First-principles data

| crystal | symmetry | lab value | theory | rigidity modulus [GPa] | elastic modulus [GPa] |
|---|---|---|---|---|---|
| RuFeTcSi | F-43m | - | r²SCAN | 136 | 349 |
| Al<sub>3</sub>Ni<sub>4</sub>Sc | R-3m | - | r²SCAN | 68 | 178 |
| SbS<sub>2</sub> | P2<sub>1</sub> | - | r2SCAN+rVV10 | 17 | 39 |
| Fe<sub>22</sub>Ni<sub>7</sub>O<sub>40</sub> | P-1 | - | r2SCAN+U | 73 | 194 |
| Cu12GeV4S16 | R3m | - | r²SCAN | 22 | 57 |
| TlSbS2 | R-3m | - | r2SCAN+rVV10 | 26 | 67 |
| Zn<sub>5</sub>Fe<sub>7</sub>Ti<sub>6</sub> | R-3m | - | r²SCAN | 82 | 203 |
| CrB<sub>2</sub> (chromium diboride) | R-3m | CrB2 (P6/mmm): shear modulus 175 GPa (single crystal, 300 K, rectangular parallelepiped resonance), Young's modulus 540 GPa | r²SCAN | 251.7 | 581 |